crystal & space group & case & functional & computed band gap [eV] & expt. \\
\hline
RhPd2Be3 & P4/mmm & - & r2SCAN & 0.00 & - \\
tetragonal GeNiZn & I4/mmm, No. 139 & - & r2SCAN & 0.00 & - \\
LuRh(BO3)2 & R-3 & - & HSE06 & 3.87 & - \\
monoclinic B$_2$CsO$_6$Ta & C2/m, No. 12 & - & r2SCAN & 3.98 & - \\
Y3AuO6 & P-1 & - & HSE06 & 3.60 & - \\
Ir3TeIBr6 & R3m, rhombohedral & - & HSE06 & 2.09 & - \\
Na2MgGeO4 & Pc & - & HSE06 & 5.16 & - \\
elpasolite Cs2NaScBr6 & Fm-3m, #225 & - & GW (G₀W₀@r2SCAN) & 6.18 & - \\
LaAlS3 & Cmcm & no spin & PBE & 1.15 & - \\
tetragonal BaO & I4$_1$md, No. 109 & - & r2SCANh & 3.69 & BaO (phase not stated): band gap = 3.98 eV (2 K, direct, at X) \\
orthorhombic IrMnNi & Imm2, No. 44 & - & PBE & 0.00 & - \\
TlScSe2 & P63/mmc & - & HSE06 & 1.11 & - \\
rhombohedral ArB$_2$BeF$_2$O$_3$ & R32, No. 155 & - & HSE06 & 9.22 & - \\
Heusler Au$_2$InY & Fm$\bar{3}$m, No. 225 & - & PBE & 0.00 & - \\
monoclinic NaS$_2$Sb & C2/c, No. 15 & - & an optimally tuned hybrid with spin-orbit coupling & 1.71 & optical gap = 1.73 eV (at room temperature, by diffuse reflectance, on a powder) \\
monoclinic Bi$_4$Se$_9$Y$_2$ & C2/m, No. 12 & - & HSE06 & 2.01 & - \\
orthorhombic NiSc$_{12}$Si$_7$ & Imm2, No. 44 & spin-paired calculation & PBE & 0.00 & - \\
monoclinic HK$_3$P$_2$Zn & Cm, No. 8 & - & r2SCAN & 1.45 & - \\
ilmenite CdO$_3$Ti & - & - & HSE06 & 4.67 & CdO3Ti (R-3): band gap = 4.03 eV (film, 174.85 nm, UV-Vis transmission) \\
ZnAl2Se4 & I-42m & - & HSE06 & 3.07 & ZnAl2Se4 (phase not stated): band gap = 3.68 eV (single crystal, 10 K, direct, A exciton series limit, E||c, excitonic reflection spectra) \\
SrZrSe2S & Pnma & - & HSE06 & 1.14 & - \\
cubic BF$_4$Na & P$\bar{4}$3m, No. 215 & - & HSE06 & 9.92 & - \\
ThMn6Sn6 & P6/mmm & - & r2SCAN+rVV10 & 0.00 & - \\
BaHfS3 & P63/mmc & - & HSE06 & 0.84 & - \\
rhombohedral BiNaO$_6$Tc$_2$ & R3, No. 146 & - & HSE06 & 2.14 & - \\
orthorhombic CoFeY & Imma, No. 74 & - & PBEsol & 0.00 & - \\
orthorhombic Br$_6$MgPd & Fdd2, No. 43 & - & HSE06 & 1.78 & - \\
monoclinic FeRbS$_2$ & C2, No. 5 & - & r2SCAN+rVV10 & 1.09 & - \\
orthorhombic Br$_2$Sn & Pnma, No. 62 & - & DD-r2SCANH with spin-orbit coupling & 3.88 & band gap = 3.4 eV \\
monoclinic LiNa$_5$O$_3$ & C2/m, No. 12 & - & PBE & 2.05 & - \\
tetragonal ordered Ge$_{0.5}$Si$_{0.5}$O$_2$ & I$\bar{4}$, No. 82 & - & an optimally tuned hybrid with spin-orbit coupling & 9.06 & - \\
Li2CrO4 & I-42m & - & PBE & 2.77 & - \\